Simulation summary

PET-OMAD-S (machine-learned potential) gives In2AlBAs4 (No. 8) a Debye characteristic temperature from elastic data of 295.2 K.

PET-MAD-S 1.6 (machine-learned potential) predicts that VHfSiN (No. 160) has a bulk modulus K of 171 GPa.

PET-MAD-S 1.6 (machine-learned potential) predicts that zinc thiogallate (No. 39) has an energy relative to the I-4 ordering of 15.49 meV per atom.

r2SCAN gives nickeline (NiAs) (P63/mmc) a mean density of states in a window of roughly ±0.2 eV centred on EF of 0.492 states/eV per atom and a Fermi-surface average of vF of 6.004 10⁵ m/s.

PBEsol predicts that K2LuCuI6 (Fm-3m) has a lowest optical phonon frequency at Γ (imaginary shown as negative) of -34.47 cm⁻¹.

PBEsol predicts that ordered RuGe0.25Si0.75 (No. 146) has a bulk modulus K of 222 GPa.

PBEsol predicts that Cd3Be3S5Se (No. 156) has a hole effective mass mh* harmonically averaged over directions of 0.554 m_0.

PBE predicts that ordered In0.5Al0.5As (No. 38) has a mean density of states in a window of roughly ±0.2 eV centred on EF of 0.515 states/eV per atom and a Fermi-surface average of vF of 6.385 10⁵ m/s.

TPSS gives Ti2Si3C5 (No. 156) (uniaxial ε_[1-100] = +2.4%, ε⊥ = 0) a computed smallest direct gap of 1.178 eV.

PBE predicts that Mn6Cd2CN (No. 123) has an average volume per atom of 13 Å³/atom.

HSE06@PBE predicts that SrTaNO2 (Ama2) has a computed bandgap energy of 2.4 eV. Experimentally, SrTaNO2 (alloy, I4/mcm) has a band gap of 2.11 eV.

PBEsol predicts that ZrRuGe2Si2 (No. 5) (uniaxial ε_[010] = -3%, ε⊥ = 0) has a ΔE vs. the undeformed cell of 9.239 meV per atom and a uniaxial stress σ (positive in tension) of -7.073 GPa.

MACE-MPA-0 (machine-learned potential) gives NaEuGa6 intermetallic (No. 123) an average volume per atom of 21 Å³/atom.

PBE gives the scandium ruthenium iron carbide Sc2Ru3Fe3C2 (No. 115) a lowest optical phonon frequency at Γ (imaginary shown as negative) of 114.8 cm⁻¹.

PBE predicts that a 2D form of tungsten disulphide (biaxially strained in plane by +2%) has a lowest optical phonon frequency at Γ (imaginary shown as negative) of 275.1 cm⁻¹.

PBE predicts that Nb3Mo3PtAl intermetallic (No. 25) (-2.25% biaxial strain parallel to (100), zero out-of-plane strain) has a mean density of states in a window of roughly ±0.2 eV centred on EF of 1.064 states/eV per atom.

LDA predicts that the yttrium scandium indium nitride YSc2InN4 (No. 119) has an elastic stiffness constant C13 of 116.4 GPa, an elastic stiffness constant C33 of 367.3 GPa, an elastic stiffness constant C44 of 138.0 GPa, an isotropic Poisson ratio (VRH) of 0.227, a polycrystalline longitudinal sound velocity of 7.909 km/s and a shear sound speed (polycrystalline) of 4.703 km/s.

LDA predicts that ordered MnSe0.5Te0.5 (No. 156) (remark: not the ground state; doubtful: it includes the strain energy of another functional's geometry) has an E_form of 0.3 eV per atom.

PET-MAD-S 1.6 (machine-learned potential) gives ScInN2 (P3m1) a bulk modulus K of 133 GPa.

PBEsol predicts that rocksalt lanthanum monoselenide (No. 225) has a mean density of states in a window of roughly ±0.2 eV centred on EF of 0.577 states/eV per atom, a Fermi-surface average of vF of 7.115 10⁵ m/s, a Drude plasma energy ħω_p averaged over directions of 5.621 eV and a bulk resistivity × MFP, directional mean of 11.66 10⁻¹⁶ Ω m².

r2SCAN predicts that TiSn3S4Se4 (No. 12) (+2.4% axial strain in the [001] direction) has a maximum first-shell bond length around sulfur of 2.617 angstrom and a ⟨ε⊥⟩ of -0.575 %.

LDA gives Sr2H2ClBr (No. 99) (+0.8% axial strain in the [100] direction) a computed bandgap energy of 3.7 eV.

PBEsol gives the rhenium phosphide Re3P (No. 121) a mean density of states in a window of roughly ±0.4 eV centred on EF of 0.607 states/eV per atom.

PBEsol gives cubic perovskite lead metastannate (3 GPa) a lowest optical phonon frequency at Γ (imaginary shown as negative) of -111.9 cm⁻¹.